First-principles data

Stillinger-Weber (force field) run on CdHg2Zn3Se6 (Cm), (010) surface, 19.0 Å film finished: surface energy = 0.69 J/m2
RPBE run on GeSi10Sn (Pm) (remark: doubtful: it includes the strain energy of another functional's geometry) finished: energy of mixing from GeSi5 and SnSi5 in the Pm structure = 4.495 meV/atom
GGA-PBEsol run on CoFeNi2 (Cm) finished: magnetic moment = 1.31 μB/atom
r²SCAN run on As7Ga2In6P (Pm), Li_i× defect, 32-atom supercell, referenced to the pure elements (remark: doubtful) finished: formation energy = -0.04 eV
PBE+rVV10L run on HfTaTe4 (P2/m), two-dimensional structure, thickness 1 layer (remark: doubtful: it includes the strain energy of another functional's geometry) finished: formation energy = -0.45 eV/atom
r2SCAN+rVV10 run on Sb4Se3Te3 (Cm) (remark: doubtful: it includes the strain energy of another functional's geometry) finished: formation energy = -0.17 eV/atom
GGA-PBE run on Na2S(001) (Pnma), film thickness 16.6 Å finished: electron affinity = 2.02 eV
GGA-PBEsol run on AgCoO2 (R-3m), Co_Ag× defect, periodic cell with 28 atoms finished: mean outward shift of the defect site's first shell of neighbours = -0.233 Å, largest shift of a host atom = 0.233 Å
GGA-PBEsol run on Mg2O3Zn (Immm), N_O defect (site 1 of 2), substitution level 1/15 finished: net spin moment of the cell = 0.999 μB, largest spin moment on one atom = 0.318 μB
SevenNet-l3i5 (machine-learned potential) run on beta-N4Si3 (P6_3/m), V_N× defect (site 2 of 2), 28-atom host supercell, Si-rich regime finished: formation energy = 3.31 eV
GGA-PBE run on β-Sn3N4 (P63/m), (0001) surface, 8.6 Å film finished: ionization potential = 5.81 eV [experiment: Sn3N4 (Fd-3m): ionisation energy 5.9 eV (film)]
PET-OMat-S+D3(BJ) (machine-learned potential) run on spinel Hf3N4 finished: volume = 13.1 Å³/atom [experiment: Hf3N4 (I-43d): volume 10.75 Å³/atom (diffraction)]